Calculated properties

When MoTa5 (space group P2/m) is calculated with GGA-PBEsol, the electronic DOS in a window of about ±0.4 eV centered on the Fermi energy is 1.108 states/eV per atom.
We ran TM on CdAlB4 (space group P6/mmm) and found that its average volume per atom is 9.5 Å³ per atom.
When Ge8Si3Sn (space group Pmm2) is calculated with GGA-PBEsol, the average volume per atom is 22.9 Å³ per atom.
When CdPb2SSe2 (space group P-3m1) is calculated with GGA-PBEsol, the bulk modulus is 62 GPa.
When Ba3In2O6 (space group I4/mmm) (+2% biaxial strain parallel to (110), zero out-of-plane strain) is calculated with GGA-PBEsol, the calculated bandgap is 0.86 eV. When unstrained Ba3In2O6 (tetragonal, I4/mmm) is measured, the band gap is 2.8 eV (powder).
When Li3SbTe4 (space group I-42m) is calculated with HSE, the calculated E_g^dir is 1.639 eV.
We ran RPA@r²SCAN on H2Hg2O3 (space group P-3m1) and found that its E_form is -0.52 eV/atom.
We ran GGA-PBEsol on Al3Sr2 (space group Fdd2) and found that its Θ_D (elastic) is 299.2 K.
When AsBeHMg (space group P3m1) is calculated with RPA@r²SCAN, the E_form is -0.32 eV/atom.
When GeSnV2 (space group Pmm2) is calculated with HSE, the average volume per atom is 19.3 Å³ per atom.
We ran AM05+U on GdCuOSe (space group P4/nmm) (+0.75% uniaxial strain along [100]) and found that its magnetic moment per atom is 1.75 μB/atom.
When gallium germanium telluride (GaGeTe) (space group C2/m) (+0.75% uniaxial strain parallel to [100]) is calculated with PBE0-1/3, the calculated E_g^dir is 1.722 eV.